Task: estimate the r2SCANh result for Ag7HgZrNb7O24 [R3].
Answer: high-frequency dielectric constant ε_∞ 5.52, min ω_opt(Γ) 54 cm⁻¹ and wavenumber of the highest vibrational mode at the Brillouin zone center with TO–LO splitting 898 cm⁻¹

Task: estimate the DFT-PBEsol result for AgO [C2/c].
Answer: B_0 75 GPa

Task: estimate the G0W0@r2SCAN result for KBaSr2Sc2W2O12 [P-4m2].
Answer: G0W0 band narrowing at the Fermi level (r2SCAN starting point) 14 %, occupied quasiparticle bandwidth from one-shot GW on r2SCAN 0.24 eV and G_0W_0(r²SCAN) QP spectral weight Z at the Fermi energy 0.56

Q: What does DFT-r2SCAN give for LaAcO2Te [P3m1]?
A: The r2SCAN high-frequency relative permittivity is 5.59.

Task: estimate the DFT-r2SCAN result for HfTi3Ir4GeSb3 [P-43m].
Answer: cell volume per atom 19.2 Å3/atom

Q: What does DFT-r2SCAN give for lithium antimonate [R3c]?
A: The cell volume per atom is 10.2 Å3/atom.
Measurements on LiSbO3 (Pnna) find a volume of 10.78 Å³/atom (diffraction).

Task: estimate the r2SCAN+rVV10 result for the (01-15) Ca2PtInGaAs3 surface [P-3m1].
Answer: surface energy 0.85 J m-2

Task: estimate the DFT-r2SCAN result for Co5Si9P [R3m].
Answer: magnetic moment 0.00 μ_B/atom

Task: estimate the DFT-r2SCAN result for the (103) PbTh2O2 surface [I4/mmm].
Answer: surface energy 0.94 J m-2

Q: What does DFT-r2SCAN give for SrBi4Nb2O11Te [Pmc2_1]?
A: The cell volume per atom is 15.6 Å3/atom.

Task: estimate the Boltzmann equation in r2SCAN result for Li2Ga3N3H2 [R3m] (temperature: 300).
Answer: mean κ_lat at T = 300 K obtained by solving the phonon Boltzmann equation with r2SCAN force constants 8.67 W/m-K, minimum over directions of the r2SCAN lattice thermal conductivity (LTC) at 300 K 1.80 W/m-K, r2SCAN anisotropy ratio (max/min) of the lattice thermal conductivity κ_L at 300 K 6.7, mean relative phonon linewidth at 300 K (r2SCAN) 2.5 % and off-diagonal share of the lattice thermal conductivity at 300 K from r2SCAN Boltzmann transport 3.54 %

Q: What does DFT-PBEsol give for PaSi3 [Pm-3m]?
A: The ΔE_f is -0.51 eV/atom.

Task: estimate the DFT-r2SCAN result for La3Ga2AlCr2O12 [I-42d].
Answer: B_0 164 GPa

Q: What does linear response in r2SCAN give for Er2Ni2Si3 [Cmcm]?
A: The electron-phonon coupling constant is 0.35.

Q: What does DFT-r2SCAN give for indium monosulfide [C2/c]?
A: The density ρ is 4.35 g/cm^3 and the atomization energy per atom is 3.26 eV/atom.
When InS (Pnnm) is measured, the density is 5.18 g/cm³.

Q: What does DFT-r2SCAN give for boron phosphide [P6_3mc] (temperature: 300)?
A: The κ_L along c at 300 K (r2SCAN-BTE) is 253.51 W/m-K.
As measured, BP (zincblende, F-43m) has a thermal conductivity of 4.6 W/(cm K).

Q: What does r2SCAN+rVV10 give for niobium oxide diiodide [C2]?
A: The ΔE_f is -1.47 eV/atom.

Task: estimate the DFT-r2SCAN result for the (02-21) Ca6La6ScGa6Al6Hf6SbO48 surface [R-3] (remark: may be polar).
Answer: surface energy 1.40 J m-2

Q: What does AMSET without the carriers' screening of phonons (r2SCAN's bands fitted to HSE06's, with spin-orbit coupling) give for GaSi2AsTe6 [R3] (temperature: 600, bands: hse06, carriers: holes, doping: 19)?
A: The p-type carrier mobility at 600 K computed with AMSET is 16 cm²/Vs, the AMSET hole mobility along the second-best axis at 600 K is 22 cm²/Vs, the POP share of the total hole scattering rate at 600 K (pure crystal) is 89 %, the polar optical phonon scattering rate of holes in the pure crystal at 600 K is 120.6 per ps, the AMSET-calculated mobility at 600 K for a hole concentration of 10¹⁹ cm⁻³ is 14 cm²/Vs and the hole conductivity σ_p from AMSET (10¹⁹ holes/cm³, 600 K) is 22 S/cm.

Q: What does Boltzmann equation in r2SCAN+U give for Ag2Mg2Fe(PO4)3 [C2/c] (temperature: 300)?
A: The mean relative phonon linewidth at 300 K (r2SCAN+U) is 2.8 % and the wave-like tunneling fraction of the lattice thermal conductivity at 300 K from the Boltzmann transport equation with r2SCAN+U is 32.13 %.

Task: estimate the r2SCAN+rVV10 result for the (110) surface of CsGeSe2 [C2/m].
Answer: valence band maximum below the vacuum level 4.36 eV

Task: estimate the DFT-r2SCAN result for dicalcium nitride [R-3m].
Answer: density ρ 2.18 g/cm^3, E_hull (compound itself excluded from the hull) -77 meV atom⁻¹ and N(E_F) 0.27 per eV per atom

Task: estimate the DFT-r2SCAN result for the (11-26) beta-lutetium borate surface.
Answer: surface energy 1.10 J m-2

Task: estimate the r2SCAN+U result for the (210) nickel antimonate surface [P4_2/mnm] (remark: may be polar).
Answer: surface energy 1.65 J m-2

Q: What does DFT-r2SCAN give for BaThIr4Ge4 [P4/mmm]?
A: The E_hull (compound itself excluded from the hull) is 72 meV atom⁻¹ and the N(E_F) is 0.47 per eV per atom.

Task: estimate the DFT-HSE06 result for Mg2VO3 [I4/mmm].
Answer: calculated minimum direct energy gap 3.71 eV

Task: estimate the r2SCAN+rVV10 result for Mg6Nb2Zn [P4/nmm].
Answer: cell volume per atom 20.5 Å3/atom

Q: What does DFT-r2SCAN give for InSn2SbO8 [C2/m]?
A: The density ρ is 6.86 g/cm^3 and the atomization energy per atom is 4.64 eV/atom.

Task: estimate the DFT-PBEsol result for Ba8Fe7GaSi4O28 [P2] (compare: mixture).
Answer: volume calculated with the PBEsol functional 15.40 Å3/atom, PBEsol formation energy -2.359 eV/atom and largest atomic magnetic moment calculated with the PBEsol functional 3.26 Bohr magnetons

Task: estimate the r2SCAN+rVV10 result for InSn4Sb7 [P2_1/m].
Answer: density ρ 6.87 g/cm^3, E_hull (compound itself excluded from the hull) 38 meV atom⁻¹, atomization energy per atom 3.01 eV/atom and N(E_F) 0.39 per eV per atom

Q: What does DFT-r2SCAN give for diphosphorus pentoxide [C2/c]?
A: The calculated electronic band gap is 5.47 eV.
When P2O5 (amorphous) is measured, the optical gap is 8.6 eV (UV absorption edge).

Task: estimate the r2SCAN+rVV10 result for MgGa2GeSb4 [I-42m].
Answer: shear modulus of elasticity 26 GPa and E 67 GPa